DFT results

Mg3Cd3S2Te4 [Cm]
functional: DFT (PBEsol)
computed band gap: 1.14 eV

Zr2Al [Cmcm]
functional: hybrid DFT (HSE06)
computed band gap: 0.00 eV
expt.: Zr2Al (phase not stated): band gap 0 eV (metallic, no gap)

FeRuP2 [#44]
functional: PBEsol+DMFT
computed band gap: 0.00 eV

TlAlPSb [#25]
functional: HSEsol
computed band gap: 0.24 eV

TaTiSi2 [#26], 2/2 superlattice
functional: PBEsol+DMFT
computed band gap: 0.00 eV

MgAlGaSe4 [#16], 3/3 superlattice
functional: HSEsol
computed band gap: 2.47 eV

Ni2AsSe2, sheet, two monolayers stacked with a 180° twist, selenium above arsenic
functional: DFT-LDA
computed band gap: 0.00 eV

BaSrIn2Sn2H2 [#7], 2/2 superlattice
functional: PBEsol+D3(BJ)
computed band gap: 0.37 eV

Sr2Cu2AlGaN2 [#99], 1/1 superlattice
functional: hybrid DFT (HSE06)
computed band gap: 0.00 eV

Cr4Ga [#87]
functional: hybrid DFT (HSE06)
computed band gap: 0.00 eV

PdPt2NiSiGe [#156], 4/4 superlattice
functional: BEEF-vdW
computed band gap: 0.00 eV

SrCaCo4Ga4 [#22], 1/1 superlattice
functional: r²SCAN+rVV10
remark: doubtful: the gap is so narrow that the bands may be crossed or inverted
computed band gap: 0.09 eV

KDyO2 [R-3m]
functional: hybrid DFT (HSE06)
computed band gap: 0.00 eV

Hf6PtPd [Pm-3]
functional: hybrid DFT (HSE06)
computed band gap: 0.00 eV

CaCdO2 [#129], 4/4 superlattice
functional: evGW0@r²SCAN
computed band gap: 1.79 eV
expt.: Cd0.5Ca0.5O (alloy, Fm-3m): optical gap 2.83 eV

KAlO2 [#194]
functional: HSEsol
computed band gap: 6.19 eV

Ti2GaZn3 [R-3m]
functional: hybrid DFT (HSE06)
computed band gap: 0.00 eV

Y2AuPb [#11]
functional: DFT (PBEsol)
computed band gap: 0.00 eV

PdPtAuZn [#123], 1/1 superlattice
functional: hybrid DFT (HSE06)
computed band gap: 0.00 eV

LaNiGe2 [#63]
functional: hybrid DFT (HSE06)
computed band gap: 0.00 eV

NbAsP [#8]
functional: HISS
remark: doubtful: so small a gap may close between the k-points
computed band gap: 0.08 eV

IrPtAl2 [#166], 4/4 superlattice
functional: DFT-LDA
computed band gap: 0.00 eV

MgSnSe2 [P4/nmm], 2 + 2 superlattice
functional: EV93
computed band gap: 0.34 eV

Co2ZrSiGe [#65], 1/1 superlattice
functional: PBEsol+DMFT
computed band gap: 0.00 eV

ordered MoAs0.5P0.5 [#25], 4/4 superlattice
functional: DFT (r2SCAN)
computed band gap: 0.00 eV

VCoSi [P63/mmc]
functional: DFT (PBEsol)
computed band gap: 0.00 eV

post-perovskite CaIrO3
functional: DFT (r2SCAN)
computed band gap: 0.00 eV
expt.: band gap 0.34 eV (post-perovskite, resistivity)

delafossite AgInO2 [R-3m]
functional: PBEsol+D3
computed band gap: 0.25 eV
expt.: band gap 1.92 eV (α, delafossite)

GeSSe [#12]
functional: DFT-LDA
computed band gap: 1.14 eV

Co2GaGe [#225]
functional: HSE03
computed band gap: 0.00 eV

BaSrGaNbO6 [#216], 1/1 superlattice
functional: DFT (PBEsol)
computed band gap: 3.38 eV

SiGeO4 [P2221], 2 + 2 superlattice
functional: GW (G₀W₀@r²SCAN)
computed band gap: 8.13 eV